Computed values

Within PBEsol+DMFT, intermetallic FeSn2 in I4/mcm (-2.4% biaxial strain parallel to (001)) is found to have a calculated energy gap of 0.00 eV. CHN5O3 in Cc was studied in HISS+SOC, where its calculated energy gap equals 5.15 eV. Within OFR2, the barium bismuth niobium oxide Ba2BiNbO6 in C2/m is found to have a calculated energy gap of 2.03 eV. In experiments on Ba2BiNbO6 (double perovskite, R-3), the band gap is 2.8 eV (film, 300 K, UV-vis-NIR absorption). VW3S4Te4 in P3m1 was studied in PBEsol+DMFT, where its calculated energy gap equals 0.00 eV. Co3PtCu4 in P2/m (+1.6% biaxial strain in the (001) plane) was studied in DFT-PBEsol, where its calculated energy gap equals 0.00 eV. intermetallic Pt2Al in Pnma (+0.5% biaxial strain parallel to (100)) was studied in DFT-r2SCAN, where its calculated energy gap equals 0.00 eV. Bi3SbO2S4 in Cm (at 6 GPa) was studied in GLLB-SC, where its calculated energy gap equals 1.83 eV. C6H3Cl3 in C2/c (-0.8% biaxial strain parallel to (001)) was studied in GW (G0W0@r²SCAN), where its calculated energy gap equals 6.36 eV. the zirconium titanium telluride ZrTiTe4 in P2/m (+2.4% biaxial strain parallel to (100)) was studied in DFT (LDA), where its calculated energy gap equals 0.00 eV. Sr6Ca6SnSi5 in P-6 (+0.75% biaxial strain in the (0001) plane) was studied in DFT-HSE06, where its calculated energy gap equals 0.35 eV. intermetallic Pd4Ni in R-3m (alternating spin-up and spin-down (11-20) planes) was studied in BEEF-vdW, where its calculated energy gap equals 0.00 eV. Within DFT-HSE06, CaIn2SiO6 in Cc is found to have a calculated energy gap of 3.73 eV. Within DFT-HSE06, the aluminum niobium vanadium oxide Al2NbVO8 in Pmma (biaxially strained by +2.4% in the (001) plane, cell otherwise fixed) is found to have a calculated energy gap of 4.49 eV. Ge3Bi2Te6 in R3m was studied in HSE12, where its calculated energy gap equals 0.00 eV. In the lab, Ge3Bi2Te6 (R-3m) shows a band gap of 0.24 eV (0 K, intrinsic conductivity against temperature). Within DFT-r2SCAN, Y2Ni3SnGe4 in P-4m2 is found to have a calculated energy gap of 0.00 eV. Within TASK, C4H8N3O4As in P1 is found to have a calculated energy gap of 4.28 eV. Within DFT-r2SCAN, the cadmium zinc sulfide Cd4ZnS5 in I-4m2 (-1.6% biaxial strain parallel to (001)) is found to have a calculated energy gap of 1.63 eV. Within r²SCAN0, B4BiAsSb2 in Amm2 is found to have a calculated energy gap of 1.72 eV. Within HSE12s, Ge2Ga2Te5 in P-3m1 is found to have a calculated energy gap of 0.00 eV. Within HSE12s, FeCo2PtN in P4/mmm is found to have a calculated energy gap of 0.00 eV. Within DFT-HSE06, intermetallic HfVAg in P4/nmm is found to have a calculated energy gap of 0.00 eV. Within GW (G0W0@HSE06), NSe in P21/c is found to have a calculated energy gap of 2.30 eV. Within DD-RSH-CAM, C26H18N4Ni in Cmc21 is found to have a calculated energy gap of 3.03 eV. Ne in Im-3m was studied in rVV10, where its calculated energy gap equals 11.74 eV. Experiment gives Ne (solid, Fm-3m) a band gap of 21.42 eV (Wannier exciton series limit, exciton absorption spectra). Within DFT-HSE06, BaGe4O9 in P321 (+0.8% biaxial strain parallel to (11-20)) is found to have a calculated energy gap of 5.18 eV. Within HISS+SOC, intermetallic NbW7 in P4/mmm is found to have a calculated energy gap of 0.00 eV. Al3AsS3 in Cm was studied in GW (G0W0@r²SCAN), where its calculated energy gap equals 2.85 eV. the zirconium aluminum indium nitride Zr12Al5InN6 in P-62m was studied in DFT-PBEsol, where its calculated energy gap equals 0.00 eV. A freestanding sheet of cadmium chloride CdCl2 was studied in BLYP, where its calculated energy gap equals 3.57 eV. the magnesium cadmium zinc sulfide MgCd6ZnS8 in P-42m (at 2 GPa) was studied in GW (G0W0@r²SCAN), where its calculated energy gap equals 2.73 eV. intermetallic Mg2Ir2Ga3 in C2/m (+2.4% biaxial strain parallel to (001)) was studied in DFT-r2SCAN, where its calculated energy gap equals 0.00 eV. Within DFT-r2SCAN, A15 V3Sn (under uniaxial strain of -3.6% in the [111] direction) is found to have a calculated energy gap of 0.00 eV. Experimentally, unstrained V3Sn (A15, Pm-3n) has a band gap of 0 eV (a metal, no gap).